DFT results

According to r2SCAN+rVV10 with HSE06 band edges, a ZnCr2O4(111) (Fd-3m)/WSe2(0001) (P6_3/mmc) stack has a VBM of the film relative to the substrate of -1.44 eV and a CBM of the film relative to the substrate of 1.40 eV.
According to r2SCAN+rVV10 with HSE06 band edges, a Ti2AlN(10-10) (P6_3/mmc)/SnO2(100) (P4_2/mnm) Schottky contact, lattice match 2 (remark: this method failed a lab check: a barrier's change between two metals on one substrate) has a barrier height ΦBn of -0.669 eV and a barrier height ΦBp of 3.52 eV.
At the r2SCAN+rVV10 with HSE06 band edges level, a CuSe2(101) (Pnnm)/SnF4(001) (I4/mmm) Schottky contact (remark: this method failed a lab check: a barrier's change between two metals on one substrate) shows a barrier height ΦBn of 0.0822 eV and a barrier height ΦBp of 5.46 eV.
According to r²SCAN, calcium nitride hydride [Fd-3m, no. 227] has a mean atomic volume of 15.9 Å³ per atom. When it is measured, the volume is 16.28 Å³/atom (293 K, diffraction).
According to r2SCAN+rVV10 with HSE06 band edges, an YF3(010) (Pnma)/In4Te3(010) (Pnnm) stack has a VBM of the film relative to the substrate of -6.23 eV and a CBM of the film relative to the substrate of 3.62 eV.
According to r²SCAN, the titanium boride Ti5B6 [Cmmm, no. 65] has a bulk modulus B0 of 226 GPa.
At the r2SCAN+rVV10 level, the BiOI(001) (P4/nmm)/Sb2Se3(100) (Pnma) interface shows a work of separation per unit area of 0.218 J m-2, a shortest interatomic distance across the interface of 3.75 Å and an interface dipole Δ of 0.00758 eV.
At the HSE level, Cd3InNS3 [Pmn21] shows a theoretical minimum direct energy gap of 1.67 eV and a theoretical band gap including spin-orbit coupling of 1.67 eV.